AlB2N2P (space group I-4m2), at 20 GPa | PET-OMat-S (machine-learned potential) | volume per atom 9 A^3/atom
Ti8PbGe3 (space group Imm2) | DFT (PBEsol) | density of states within about 0.4 eV of the Fermi energy 0.848 states/eV per atom | mixing energy relative to Ti₂Ge and Ti₂Pb in the P63/mmc structure 22.34 meV atom⁻¹
PdAg₅ (space group Cmmm, orthorhombic), biaxially strained by +1.6% in the (100) plane | DFT (PBEsol) | lowest Γ-point phonon frequency excluding acoustic modes (imaginary reported as negative) 93.78 cm-1
Al₇PAs₄Sb₂ (space group R3m, rhombohedral), same cell size and shape as Ga₇PAs₄Sb₂ | DFT (r2SCAN) | average nearest-neighbor distance ⟨d_NN⟩ 2.462 Å | average Al-site bond length (4 nearest neighbors) 2.503 Å
Ti₃Cu₂Zn (space group P4/mmm, tetragonal) | AM05 | magnetic moment per atom 0.2 μ_B/atom
MgPbC₄N₄S₄ (space group I-4, tetragonal) | r2SCAN0 | volume per atom 20 A^3/atom
lutetium oxide (space group C2/m, monoclinic) | DFT (PBEsol) (remark: without LO-TO splitting) | ω_max(Γ) 627 cm-1; vs lab value: Lu2O3 (Ia-3): highest zone-centre phonon = 612 cm⁻¹ (Raman)
Na₃In₂GaO₆ (space group P-31m, trigonal), -2% uniaxial deformation along [0001] | DFT (PBEsol) | static dielectric constant ε_0 11
RbCdSbCl6 (space group P312) | PET-OMat-S+D3(BJ) (machine-learned potential) | incompressibility 15 GPa
brownmillerite Sr₂In₂O₅, biaxially strained by -1.2% in the (100) plane | DFT (r2SCAN) | cell length a 16.06 Å | lattice parameter b 5.994 Å | unit cell dimension c 5.767 Å | theoretical density 5.801 g/cm3 | average nearest-neighbor distance ⟨d_NN⟩ 2.156 Å | shortest In nearest-neighbour distance 2.026 Å; vs lab value: Sr2In2O5 (Ima2): a = 15.84, b = 6.049, c = 5.81 Å (diffraction, on the paper's own axes)
HfGeN₂O (space group I4mm, tetragonal) | SevenNet-0 (machine-learned potential) | heat of formation -1.3 eV/atom
Cu4ZnSn (space group F-43m) | PET-MAD-S 1.6 (machine-learned potential) | volume per atom 14 A^3/atom
Ti2PtPdGa2 (space group P-6m2), at 16 GPa | DFT (PBEsol) | density of states within about 0.2 eV of the Fermi energy 0.561 states/eV per atom
NbPt₄ (space group I4/m, tetragonal) | MS2 | density of states within about 0.2 eV of the Fermi energy 1.046 states/eV per atom
SnPtS2Te2 (space group P3m1), -1% biaxial strain in the (0001) plane | HSE06+D3(BJ) | density of states within about 0.2 eV of the Fermi energy 0.182 states/eV per atom
Cd₃ZnS₃Se (space group R3m, rhombohedral) | Stillinger-Weber (force field) | incompressibility 65 GPa
LaSiAl (space group P6₃/mmc, hexagonal) | DFT (r2SCAN) | heat of formation -0.7 eV/atom
VAu₃Cu₂ (space group P4/mmm, tetragonal) | PET-MAD-S 1.6 (machine-learned potential) (remark: not the ground state) | elastic stiffness c44 69.09 GPa | ν_VRH 0.357 | longitudinal sound speed in the polycrystalline material 3.845 km/s | shear sound speed (polycrystalline) 1.811 km/s | Debye temperature Θ_D from the average sound velocity 247.2 K
Pt₂CuLi (space group Pmmm, orthorhombic) | TM | heat of formation -0.2 eV/atom
LaYInCd (space group F-43m, cubic) | SCAN+rVV10 | heat of formation -0.6 eV/atom
LaSc₂In₂N₅ (space group Imm2, orthorhombic) | BLYP (remark: doubtful: it includes the strain energy of another functional's geometry) | heat of formation -1.0 eV/atom
Ba₂TiFeO₆ (space group Fm-3m, cubic) | PET-OMat-S (machine-learned potential) | volume per atom 13 A^3/atom
ScInTe₂ (space group P6₃/mmc, hexagonal) | MACE-MPA-0 (machine-learned potential) (remark: without LO-TO splitting) | ω_max(Γ) 233 cm-1
In2GaN3 (space group P-3m1) | hybrid DFT (HSE06) | theoretical E_g 1.5 eV